DFT results

C18H10S4 in P-1 by HSE06+D3 -> theoretical energy band gap 1.70 eV
MgZr₂Pt₄Zn in R3̄m, ordering with R3̄m symmetry, 50% of pairs unlike by HSEsol -> DOS within ~0.4 eV of EF 0.378 states/eV per atom
CoPd2Ni9 in P4/mmm by r²SCAN -> total magnetic moment per atom 0.79 μB per atom
C₂₄H₂₂N₂O₄ in P1̄ by PBEsol+D3 (remark: doubtful) -> orientationally averaged effective hole mass (harmonic average) 2.909 m0
VZrPt₂S₈ in P3m1 by r2SCAN+D3(BJ) -> DOS within ~0.4 eV of EF 0.269 states/eV per atom, spin polarization around the Fermi energy 68.41 %, highest spin magnetic moment among all atomic sites 1.393 Bohr magnetons
AgNCO in P2₁/m, at 1.5 GPa by PBEsol+D3(BJ) -> theoretical min. direct gap 3.058 eV
Ba₂AuNiSb₂ in P6̄m2 by r²SCAN -> mean atomic volume 30.0 Å³/atom
Co3GaGe2 in P6/mmm by r²SCAN -> total magnetic moment per atom 0.17 μB per atom
NbTa₂W₈ in C2/m by rev-vdW-DF2 (remark: doubtful: it includes the strain energy of another functional's geometry) -> E_form -0.07 eV per atom
Au₂In₃Sb₂ in Fmm2, at 4 GPa by GGA-PBEsol -> maximum first-shell Au–neighbour separation r_max 3.259 Å, relative volume variation -5.438 %
MnCu₅Sb in P4/mmm by LDA -> mean atomic volume 13.6 Å³/atom
C3H12AlN in R3m by rVV10 -> theoretical min. direct gap 5.388 eV
Ti₂WAl₂ in C2/m by r²SCAN -> a-axis lattice constant 12.90 Å, lattice parameter b 4.474 Å, cell length c 2.815 Å, mass density 6.953 g/cm³, avg. NN distance rNN 2.644 Å, conventional-cell β 101.4 degrees
21H-silicon carbide, biaxially strained by -1% in the (0001) plane by r²SCAN -> mean atomic volume 10.1 Å³/atom; vs lab value: unstrained SiC (R3m): volume = 10.33 Å³/atom (diffraction)
Sc₂Rh₄Pd₂B in I4/mmm by r²SCAN -> E_form -0.81 eV per atom
LaTaO4 in Pbca by HSE -> theoretical min. direct gap 4.141 eV, orientationally averaged effective hole mass (harmonic average) 0.939 m0
CaCuZn₂Se₄ in I4̄2m, +2.4% [110] uniaxial strain, lateral dimensions fixed by r²SCAN -> theoretical energy band gap 0.00 eV
YAlGeO₅ in Pbam, biaxially strained by +4.5% in the (010) plane by MS2 -> theoretical min. direct gap 4.089 eV
beta-diniobium carbide, at 3 GPa by GGA-PBEsol -> DOS within ~0.2 eV of EF 0.434 states/eV per atom
TiW₂CuCo₈ in P3m1 by r²SCAN -> mass density 10.88 g/cm³, avg. NN distance rNN 2.437 Å, a-axis lattice constant 4.702 Å, cell length c 7.573 Å, average distance from the Cu site to its 16 nearest neighbors 2.766 Å
Cs₃O₄F in I4/mmm, at 2 GPa by r²SCAN -> relative volume variation -7.480 %
C₆Cl₂N₂S₄ in P2₁/c, ε_biax = +2.4% in the (001) plane, all other strains zero by HLE16 -> theoretical min. direct gap 1.197 eV
Ta₃NbW₂Co₂ in Pmm2 by MACE-MPA-0 (machine-learned potential) -> lowest zone-center optical phonon frequency (negative if imaginary) 82.26 cm⁻¹
MoCo₂NiSi₅ in Cm by MACE-MPA-0 (machine-learned potential) -> K0 177 GPa